When C₂H₆Zn in No. 14 is calculated with r²SCAN+D3(BJ), the mean electron mass is 0.85 electron masses.
We ran LAK on Pb₄GeSi₇ in No. 156 (remark: doubtful: it includes the strain energy of another functional's geometry) and found that its energy of formation is 0.4 eV per atom.
When UAuSb2 in P4/nmm is calculated with GGA-PBEsol, the density of states within about 0.4 eV of the Fermi level is 1.649 states/eV per atom and the largest spin moment on one atom is 2.125 μB.
We ran r²SCAN on Zr₂Pt₆B in No. 225 and found that its density of states within about 0.2 eV of the Fermi level is 1.066 states/eV per atom.
We ran HSE on LaDyCu₂Si₂ in No. 164 and found that its net moment is 0.8 μB per atom.
We ran evGW0@r²SCAN on La3In3Se2S4 in P1 and found that its calculated band gap is 1.7 eV.
We ran HSE on In₄SnSe₄ in No. 205 and found that its volume is 30 Å³ per atom.
We ran rev-vdW-DF2 on As2S5 in C2/m and found that its density is 3.182 g/cm³, its mean distance to the nearest neighbour is 2.325 Å, its lattice constant a is 12.63 Å, its lattice constant b is 3.375 Å, its lattice constant c is 7.956 Å and its β of the conventional cell is 107.3 °.
When β-FeSi₂ (biaxially strained by -1.5% in the (100) plane) is calculated with r²SCAN, the energy relative to the unstrained cell is 8.721 meV/atom and the mean in-plane stress, positive in tension is -7.828 GPa.
We ran GGA-PBEsol on Li₃PdGa₂Al₃ in No. 189 and found that its bulk modulus is 71 GPa.
We ran r²SCAN on Cd6S5Se in R3m (at 2 GPa) and found that its lattice constant a is 4.147 Å, its lattice constant c is 60.92 Å, its density is 5.016 g/cm³, its mean distance to the nearest neighbour is 2.530 Å, its shortest distance from Se to its first shell of neighbours is 2.596 Å and its longest distance from Se to its first shell of neighbours is 2.625 Å.
When CsHgScF₆ in No. 149 is calculated with SCAN, the calculated smallest direct gap is 4.047 eV.
We ran r²SCAN on Nb₄Mo₃Ru in No. 47 (biaxially strained by -1% in the (001) plane) and found that its lattice constant a is 3.166 Å, its lattice constant b is 4.489 Å, its lattice constant c is 9.170 Å, its density is 9.691 g/cm³, its mean distance to the nearest neighbour is 2.747 Å and its shortest distance from Nb to its first shell of neighbours is 2.747 Å.
When Zr₃TiPd₁₂ in No. 164 is calculated with MS-PBEl (remark: doubtful: it includes the strain energy of another functional's geometry), the energy of formation is -0.8 eV per atom.
We ran HSE on Ba₂InP₂ in No. 36 and found that its calculated band gap is 0.0 eV.
We ran vdW-DF2 on NbSe₂ in No. 186 and found that its volume is 25 Å³ per atom. In experiments on NbSe2 (P-6m2), the volume is 22.24 Å³/atom (diffraction).